Calculated properties

* Ti3Co3BP2 (P-62m, no. 189): r2SCAN density 6.28 g/cm³, energy above competing phases 56 meV/atom, cohesive energy 5.51 eV/atom, states at Fermi level 0.41 per eV per atom
* KBiF6 (Fm-3m, no. 225): r2SCAN formation energy -2.37 eV per atom
* UNCl (R-3m): r2SCAN+rVV10 volume 19.9 Å³ per atom; vs measured: UNCl (P4/nmm): volume 17.97 Å³/atom (diffraction)
* Mo2Ni3Si (R-3m, no. 166): r2SCAN largest atomic moment 0.36 μB, magnetisation 0.19 T, size of the spin polarisation at Fermi level 7 %, lead of parallel spins over the best other order 5 meV per magnetic atom
* Nb2CAs MAX phase (P63/mmc): r2SCAN magnetic moment 0.00 μB per atom
* AcICl3 (P21/m, no. 11): HSE06 calculated band gap 2.20 eV
* CsCu3TiS4 (P-43m, no. 215): r2SCAN+rVV10 density 3.88 g/cm³, energy above competing phases 232 meV/atom, cohesive energy 4.14 eV/atom
* TiMn6Sn5Ge (P6mm, no. 183): r2SCAN magnetic moment 0.00 μB per atom
* Cs2FeF5 (P4/mmm): r2SCAN+U density 3.94 g/cm³, energy above competing phases -10 meV/atom
* RbAu2Br3 (Imm2): HSE06 calculated band gap 3.29 eV
* Li2Cu2O3 (C2/c, no. 15): r2SCAN formation energy -1.24 eV per atom
* NaBiO2 (C2/c, no. 15): r2SCAN calculated least direct gap 1.53 eV
* ZnCo4O5 (P-4m2): r2SCAN+U magnetic moment 0.00 μB per atom
* NaZnAlAs2 (I-4m2, no. 119): r2SCAN volume 22.0 Å³ per atom
* Cs2CoCrS4 (C2, no. 5): r2SCAN formation energy -1.07 eV per atom
* Ca2BCN (Cm, no. 8): HSE06 calculated band gap 1.84 eV